{"formula": "Zr2BTe", "sg": "R-3m", "xc": "HSE06", "theoretical energy gap [eV]": 0.00}
{"formula": "BaMg3Te4", "sg": "Pm-3m", "xc": "r²SCANh", "theoretical energy gap [eV]": 0.77}
{"formula": "Ba2ZnGe", "sg": "R3m", "xc": "HSE06", "theoretical energy gap [eV]": 0.00}
{"formula": "Mg2HgN2", "sg": "C2/m", "xc": "optB88-vdW", "theoretical energy gap [eV]": 1.05}
{"formula": "InGa2AlSb4", "sg": "P3m1", "xc": "HSE06", "theoretical energy gap [eV]": 0.56}
{"formula": "TiAl2Si", "sg": "Cmcm", "case": "cell parameters taken from ZrAl2Si", "xc": "r2SCAN", "theoretical energy gap [eV]": 0.00}
{"formula": "YTlSe2", "sg": "R-3m", "xc": "M06-SX", "theoretical energy gap [eV]": 1.79}
{"formula": "NbVMo2", "sg": "F-43m", "xc": "PBEsol", "theoretical energy gap [eV]": 0.00}
{"formula": "Co4FeRu3", "sg": "Im-3m", "xc": "HSE06", "theoretical energy gap [eV]": 0.00}
{"formula": "cadmium hafnate", "sg": "Cmcm", "case": "cell parameters taken from CaHfO3", "xc": "HSE06", "theoretical energy gap [eV]": 4.01}
{"formula": "NiCuC4N4", "sg": "Cmcm", "xc": "rVV10", "theoretical energy gap [eV]": 0.41, "experiment": "band gap 2.7 eV (powder, diffuse reflectance edge)"}
{"formula": "Pt3Au6ZnHg2", "sg": "Cmm2", "case": "+1% biaxial strain parallel to (100)", "xc": "HSE06", "theoretical energy gap [eV]": 0.00}
{"formula": "MgSnBr6", "sg": "R-3", "case": "biaxially strained by +3% in the (0001) plane, cell otherwise fixed", "xc": "HISS+SOC", "theoretical energy gap [eV]": 2.65}
{"formula": "KIrS2", "sg": "R3m", "xc": "GW (G0W0@HSE06)", "theoretical energy gap [eV]": 2.49}
{"formula": "NaNbSe2", "sg": "P6_3/mmc", "xc": "LDA", "theoretical energy gap [eV]": 0.47}
{"formula": "Th2NBiO", "sg": "P3m1", "xc": "HSE06", "theoretical energy gap [eV]": 0.00}